Simulation summary

1. TlCaF<sub>3</sub> (thallium calcium fluoride) [R-3, rhombohedral]: HSE volume 21.1 Å³ per atom
2. LuIn7P8S32 [I-4]: r2SCAN+rVV10 volume 24.2 Å³ per atom
3. C<sub>2</sub>KO<sub>6</sub>Y [C2/c, monoclinic]: r²SCAN volume 13.4 Å³ per atom
4. TaHgPbSb (tantalum mercury lead antimonide) [P4/nmm, tetragonal]: r²SCAN volume 24.9 Å³ per atom
5. Hf2CoP [Pmmn]: r²SCAN volume 15.9 Å³ per atom
6. intermetallic Mg<sub>2</sub>PdPt [I4/mmm, tetragonal]: r²SCAN volume 15.5 Å³ per atom
7. KPbBr<sub>3</sub> (potassium lead bromide) [R-3, rhombohedral]: r2SCAN+rVV10 volume 37.8 Å³ per atom
8. intermetallic Nb<sub>6</sub>PtCu [Pm-3, cubic]: r²SCAN volume 17.0 Å³ per atom
9. B<sub>11</sub>Bi<sub>4</sub>GaS<sub>24</sub> [P1, triclinic]: r2SCAN+rVV10 volume 22.1 Å³ per atom
10. intermetallic Ir<sub>2</sub>NbGa [I4/mmm, tetragonal]: r²SCAN volume 15.0 Å³ per atom
11. WS2 [P63/mmc]: HSE06+D3 volume 16.8 Å³ per atom; vs experiment: volume 17.68 Å³/atom (diffraction)
12. intermetallic LiScIrAl [F-43m, cubic]: r²SCAN volume 15.4 Å³ per atom
13. LaNO<sub>2</sub>Ti [Ima2, orthorhombic]: HSE volume 12.2 Å³ per atom
14. NaInO (sodium indium oxide) [Cmcm, orthorhombic]: r²SCAN volume 17.1 Å³ per atom
15. O<sub>3</sub>PoRa [Pm-3m, cubic]: r2SCAN+rVV10 volume 17.4 Å³ per atom
16. full-Heusler Ru<sub>2</sub>SiV: r²SCAN volume 12.8 Å³ per atom